First-principles data

crystal  space group  measured  method  remark  theoretical E_gap [eV]
orthorhombic Ag3AsSe4  Pmn21  -  HSE06 with spin-orbit coupling  -  0.92
orthorhombic AuO3Y  Pbcm  -  HSE06  -  3.77
CrUO4  Pbcn  -  HSE06  -  3.27
orthorhombic Cu2S4SiZn  -  band gap 3.04 eV (orthorhombic, wurtzite-derived)  DD-RSH-CAM with spin-orbit coupling  -  3.29
orthorhombic BaHgIn  Imm2  -  r2SCAN+rVV10  -  0.00
rhombohedral Bi2Se4Sn  R3m  -  r2SCAN+rVV10  without spin-orbit coupling  0.00
tetragonal Al4CdSSb4  I-4  -  r²SCAN  -  1.39
monoclinic CaO3Si  C2/c  -  HSE06  -  6.59
hexagonal HoInO3  -  -  HSE06  4f levels left out  3.53
orthorhombic AlO4Sb  Cmmm  -  HSE06  -  3.82
B3 BeS  -  band gap 5.5 eV  DD-RSH-CAM  -  4.70
zinc-blende OZn  -  band gap 3.27 eV (zinc blende)  r2SCAN+rVV10  -  1.09
trigonal InSiTe3  P-31m  -  HSE06  -  0.95
Ba3FeTa2O9  P-3m1  -  r2SCAN+U  -  1.96
kesterite Ag2Se4SiZn  -  -  G0W0 with spin-orbit coupling  -  2.05
monoclinic Gd5S7  C2/m  -  r2SCAN+rVV10  -  0.00
trigonal Cl3Na2Tl  P-3m1  -  HSE06  -  4.22
PuNbO4  C2/c  -  HSE06  -  2.64
AgCd2InS4  Cm  -  an optimally tuned hybrid with spin-orbit coupling  -  1.61
MgCdTe2  P-4m2  -  HSEsol  -  2.29
tetragonal ordered HgTe0.25S0.75  I-42m  -  HSE06  -  0.19
orthorhombic BS3Tb  Pna21  -  HSE06  4f levels left out  3.30
monoclinic AgBi3O6  P2/m  -  HSE06  -  1.51
tetragonal BeCdP4Sn2  I-4  -  QSGW  -  1.82
cubic ordered Mg0.75Zn0.25Se  P-43m  -  HSE06  -  3.17
orthorhombic InS3Sc  Fddd  -  r²SCAN  -  1.82
orthorhombic BaGa2Se2Te2  Cccm  -  HSE06  -  1.88
tetragonal Bi3Mg4Rb  P4/mmm  -  r²SCAN  -  0.89
MgZr4O9  C2/m  -  HSE06  -  5.31
monoclinic In2Te6Zn3  C2  -  HSE06  -  1.77
Sb2OSeS  C2/m  -  HSE06+D3  -  1.38
tetragonal Ba2CaO6W  I4/m  band gap 3.6 eV (powder, diffuse reflectance)  HSE06  -  4.35